DFT-LDA predicts that the (101) surface plane of ThCr2Si2-type Co₂SrP₂ (No. 139) (10.6 Å film) has a work function of 4.6 eV. r²SCAN+rVV10 predicts that a 2D slab of rhombohedral Sb₂Se₂Te (No. 166) (1 layer) has an electron affinity of 4.5 eV. PBE+D3(BJ) gives a sheet of ZrTaS4 (P2/m) (2 layers) a work function of 5.2 eV. DFT-LDA predicts that the (11-20) surface plane of rhombohedral Al₃Co (No. 166) (8.4 Å film) has a net moment of 0.1 μB per atom. SevenNet-l3i5+D3(BJ) (machine-learned potential) gives Cs2CdSeSO6 (R3m) a bulk modulus of 36 GPa. hybrid DFT (HSE06) gives the (100) surface plane of orthorhombic ordered In₀.₄Ga₀.₆Sb (No. 44) (6.7 Å film) an electron affinity of 4.3 eV. DFT (PBE) predicts that WMoN2 (I4mm) has a lattice constant a of 2.835 Å, a lattice constant c of 12.02 Å, a density of 10.58 g/cm³, a mean distance to the nearest neighbour of 2.083 Å and a shortest distance between two atoms of 2.078 Å. LDA (VWN) gives Pt2Si (I4/mmm) a density of states within about 0.4 eV of the Fermi level of 0.269 states/eV per atom. PET-OMat-S (machine-learned potential) predicts that the (110) surface plane of orthorhombic MoTiN (No. 74) (4.5 Å film) has a surface energy of 2.5 J/m². DFT-LDA gives a neutral vacant Li site (2-fold site) in orthorhombic LiH₂OBr (No. 63) (40-atom cell, from the pure elements) (remark: doubtful: it includes the strain energy of another functional's geometry) a defect formation energy of 4.9 eV. As measured, CaSe (Fm-3m) has an electron affinity of 2.32 eV (temperature dependence of conductivity and thermionic emission). DFT (PBEsol) gives the (110) surface plane of rock-salt CaSe (10.4 Å film) an electron affinity of 2.6 eV. Measurements on Al2O3 (phase not stated) find an electron affinity of 1.92 eV. DFT (PBE) gives the (11-20) surface of Al2O3 (R3m) (6.0 Å film) an electron affinity of 2.4 eV. DFT (r2SCAN) predicts that cubic ordered K₀.₅Li₀.₅ (No. 221) has a theoretical band gap of 0.0 eV. PET-OMat-S+D3(BJ) (machine-learned potential) predicts that the (11-20) surface of Be3ZnS2Te2 (R3m) (3.8 Å film) has a surface energy of 0.5 J/m². MACE-MPA-0 (machine-learned potential) predicts that the (11-20) surface plane of trigonal AlGa₂P₂As (No. 156) (5.9 Å film) has a surface energy of 0.7 J/m². DFT (PBE) predicts that the (11-20) surface plane of trigonal ZrHfCN (No. 156) (9.6 Å film) has a density of states within about 0.2 eV of the Fermi level of 0.440 states/eV per atom. PBE+D3 predicts that monoclinic GaIn₃SeS₃ (No. 6) has a hole mass (harmonic mean over directions) of 0.241 m_e. When WN (P-6m2) is measured, the volume is 10.23 Å³/atom (diffraction). PET-OMAD-S (machine-learned potential) gives hexagonal WN (No. 186) a volume of 11 Å³ per atom. DFT (PBEsol) gives ZrTiC2 (R-3m) a volume of 11 Å³ per atom. DFT (PBEsol) predicts that orthorhombic SnHfIn₂Cu₂O₈ (No. 44) has an energy of formation of -1.6 eV per atom. r²SCAN+rVV10 gives a sheet of MnP2SnS6 (C2) (2 layers) a mean electron mass of 0.93 electron masses. DFT (PBE) gives Si substituting for As (site 2 of 2) in In6PAs4Sb (R3) (1 in 8) (remark: doubtful) a lattice constant c of 21.64 Å. EAM (force field) gives FePtNi2 (Pmmm) a bulk modulus of 188 GPa. DFT (PBEsol) predicts that the (010) surface of Ni2GeSi (P21/m) (3.4 Å film) has a density of states within about 0.2 eV of the Fermi level of 0.648 states/eV per atom.